Simulation summary

1. CdSn3S4 (space group P4mm), at 2 GPa: rev-vdW-DF2 volume 22.9 Å³ per atom
2. 2H-BaMnO3 (space group P6_3/mmc), under biaxial strain of +0.75% in the (0001) plane: PBEsol volume 13.7 Å³ per atom [observed: unstrained BaMnO3 (P63/mmc): volume = 13.54 Å³/atom (diffraction)]
3. hcp Zn (space group P6_3/mmc), uniaxial strain ∥ [0001]: -2%: PBEsol volume 14.0 Å³ per atom [observed: unstrained Zn (P63/mmc): volume = 15.21 Å³/atom (diffraction)]
4. Si2 Tc2 Th1 (space group I4/mmm), +1.6% (001) biaxial strain, out-of-plane dimension fixed: PBEsol calculated band gap 0.00 eV
5. S8 Sn1 Ti2 W1 (space group C2/m), uniaxial strain ∥ [001]: +2%: PBE calculated band gap 0.00 eV
6. Na2VF6 (space group P-3m1): BLYP density of states within about 0.2 eV of the Fermi level 0.678 states/eV per atom, spin polarisation near the Fermi level 100 %, largest spin moment on one atom 0.786 μB
7. Nb1 O5 Ta1 (space group Pmc2_1): PBE formation energy -2.70 eV per atom
8. Ge3Si3N8 (space group Pm), -1.5% biaxial strain in the (100) plane, other dimensions held: LDA mean electron effective mass 0.48 electron masses
9. RuCoSn2 (space group P21), -1% biaxial strain in the (010) plane: PBE (remark: doubtful) density of states within about 0.2 eV of the Fermi level 0.523 states/eV per atom, spin polarisation near the Fermi level -49.74 %
10. Ge1 O8 Si3 (space group C2), under biaxial strain of -2.25% in the (001) plane: rigid-ion Morse (force field) volume 13.7 Å³ per atom
11. Nb1 O6 Sr2 Ti1 (space group P4/mmm): PBE density 5.322 g/cm³, mean distance to the nearest neighbour 2.149 Å, lattice constant a 4.007 Å, lattice constant c 8.006 Å, mean distance from the Nb site to its 6 nearest neighbours 2.006 Å
12. O6 Pb1 Sn1 Zr2 (space group Pmm2): PBE mean electron effective mass 0.35 electron masses
13. Ge3 N8 Sn3 (space group R3), under biaxial strain of -2.4% in the (0001) plane: PBEsol lattice constant a 9.816 Å, lattice constant c 6.316 Å, density 6.485 g/cm³, mean distance to the nearest neighbour 1.887 Å, shortest distance from Sn to its first shell of neighbours 1.984 Å, longest distance from Sn to its first shell of neighbours 2.035 Å
14. GeCSi2O8 (space group C2): MACE-MPA-0 (machine-learned potential) lowest optical phonon at the zone centre (negative if imaginary) 67.24 cm⁻¹
15. Al1 C2 Cd1 Ti4 (space group P-6m2), under biaxial strain of -0.8% in the (10-10) plane: AM05 density of states within about 0.2 eV of the Fermi level 0.511 states/eV per atom
16. Co1 Ga5 Ti1 (space group P4/mmm), uniaxial strain ∥ [001]: -2%: rev-vdW-DF2 volume 15.2 Å³ per atom